DFT results

According to DFT-PBEsol, beta-lithium aluminide has a volume of 15.8 Å³/atom.
At the DFT-r2SCAN level, palladium monosulfide (P4₂/mmc, No. 131) shows a volume of 18.8 Å³/atom. As measured, PdS (P42/m) has a volume of 17.08 Å³/atom (diffraction).
According to PET-MAD-S 1.6 (machine-learned potential), FeAs2 (Pnnm) (-3% uniaxial strain along [100]) has a volume of 14.7 Å³/atom. Experiment gives unstrained FeAs2 (Pnnm) a volume of 15.24 Å³/atom (diffraction).
At the PET-OMAD-S (machine-learned potential) level, Al₃GaN₄ (P4̄m2, No. 115) (+3% uniaxial strain along [001]) shows a volume of 10.8 Å³/atom.
At the DFT-PBEsol level, Ge₃Si (P3m1, No. 156) shows a volume of 22.0 Å³/atom.
At the DFT-PBE level, ruthenium diboride (Fddd, No. 70) shows a volume of 9.0 Å³/atom. Experiment gives RuB2 (Pmmn) a volume of 8.97 Å³/atom (diffraction).
At the DFT-PBEsol level, galena (PbS) (Fm-3m) (at 3 GPa) shows a volume of 24.5 Å³/atom. In experiments on PbS (Fm-3m) at ambient pressure, the volume is 25.98 Å³/atom (200 K, diffraction).
At the revPBE+D3(BJ) level, antifluorite dirubidium sulfide (at 2 GPa) shows a volume of 35.7 Å³/atom. Experimentally, Rb2S (Fm-3m) at ambient pressure has a volume of 37.31 Å³/atom (diffraction).
At the DFT-r2SCAN level, zinc-blende ZnSe (F-43m) shows a volume of 22.7 Å³/atom. When it is measured, the volume is 22.76 Å³/atom (diffraction).
At the PET-OMat-S (machine-learned potential) level, hcp elemental cadmium shows a volume of 22.7 Å³/atom. Experimentally, it has a volume of 21.59 Å³/atom (diffraction).
According to MACE-MPA-0 (machine-learned potential), B2 MgAu (Pm-3m) has a volume of 18.0 Å³/atom. In experiments on it, the volume is 17.31 Å³/atom (diffraction).
At the DFT-PBE level, nickeline (nickel monoarsenide) (P6₃/mmc, No. 194) shows a volume of 14.6 Å³/atom. In the lab, it shows a volume of 14.07 Å³/atom (diffraction).
At the DFT-PBE level, B1 scandium monoarsenide (at 4 GPa) shows a volume of 19.8 Å³/atom. Experiment gives ScAs (Fm-3m) at ambient pressure a volume of 20.39 Å³/atom (diffraction).
According to DFT-PBEsol, zinc-blende indium monophosphide (F4̄3m, No. 216) (at 2 GPa) has a volume of 24.6 Å³/atom. In the lab, InP (F-43m) at ambient pressure shows a volume of 25.03 Å³/atom (diffraction).
According to DFT-PBE, fluorite-type strontium difluoride has a volume of 16.8 Å³/atom. Experiment gives it a volume of 16.26 Å³/atom (diffraction).
According to DFT-PBE, AlGaSb₂ (P4̄m2, No. 115) has a volume of 30.2 Å³/atom.
According to MACE-MPA-0 (machine-learned potential), cubic boron monoarsenide (at 2.5 GPa) has a volume of 13.7 Å³/atom. As measured, BAs (F-43m) at ambient pressure has a volume of 13.63 Å³/atom (diffraction).
At the SevenNet-l3i5 (machine-learned potential) level, C15 V₂Ta shows a volume of 15.2 Å³/atom. In experiments on it, the volume is 15.29 Å³/atom (diffraction).
According to MACE-MPA-0 (machine-learned potential), antifluorite disodium selenide (Fm3̄m, No. 225) (at 2 GPa) has a volume of 25.1 Å³/atom. Experiment gives Na2Se (Fm-3m) at ambient pressure a volume of 26.31 Å³/atom (diffraction).
At the GFN1-xTB (tight binding) level, carborundum (P3m1, No. 156) (at 2.5 GPa) shows a volume of 11.2 Å³/atom. Measurements on SiC (R3m) at ambient pressure find a volume of 10.36 Å³/atom (diffraction).
At the MACE-MPA-0 (machine-learned potential) level, AlCuTi₂ (P4/mmm, No. 123) shows a volume of 15.3 Å³/atom.
At the PET-OMAD-S (machine-learned potential) level, α-CsCl (Pm-3m) (at 4.5 GPa) shows a volume of 28.5 Å³/atom. As measured, CsCl (Pm-3m) at ambient pressure has a volume of 34.84 Å³/atom (diffraction).
At the MS2 level, hexagonal titanium diboride (at 2.5 GPa) shows a volume of 8.4 Å³/atom. Experiment gives TiB2 (P6/mmm) at ambient pressure a volume of 8.59 Å³/atom (diffraction).
According to PET-OMAD-S (machine-learned potential), K₂ICl (P4/mmm, No. 123) has a volume of 37.4 Å³/atom.